Simulation summary

Q: What does r²SCAN give for STe₂Zn₃ (space group P3m1) (ε_[11̄00] = +0.5%, uniaxial)?
A: The hole mass (harmonic mean over directions) is 0.328 m_e.

Task: estimate the MACE-MPA-0 (machine-learned potential) result for InPSTe₂ (space group Imm2).
Answer: lowest optical phonon at the zone centre (negative if imaginary) -231.6 cm⁻¹

Q: What does PET-MAD-S 1.6 (machine-learned potential) give for InLaPd₂ (space group R3̄m)?
A: The shear modulus (Hill average) is 26.92 GPa, the Young's modulus (Hill average) is 71.60 GPa, the elastic constant C11 is 128.5 GPa, the elastic constant C12 is 63.07 GPa, the elastic constant C13 is 46.17 GPa and the elastic constant C33 is 84.89 GPa.

Task: estimate the PET-OMat-S (machine-learned potential) result for Ag₃Ge (space group P6₃/mmc).
Answer: lowest optical phonon at the zone centre (negative if imaginary) -38.98 cm⁻¹

Q: What does PET-OMat-S (machine-learned potential) give for CoFe₃Ni₆Pd₂ (space group P4mm) (ε_biax = +1% in the (110) plane)?
A: The volume is 12.0 Å³/atom.

Q: What does HSE06 give for BCdLiN₂ (space group I4̄m2) (in the unit cell of LiMgBN₂)?
A: The mean distance to the nearest neighbour is 1.621 Å and the mean distance from the Cd site to its 4 nearest neighbours is 2.092 Å.

Task: estimate the r²SCAN result for InSb.
Answer: volume 35.3 Å³/atom
In the lab, it shows a volume of 34.12 Å³/atom (diffraction).

Q: What does rev-vdW-DF2 give for MoSe2 (space group R-3m) (on the lattice of SnSe2)?
A: The mean distance to the nearest neighbour is 2.652 Å and the mean distance from the Mo site to its 6 nearest neighbours is 2.652 Å.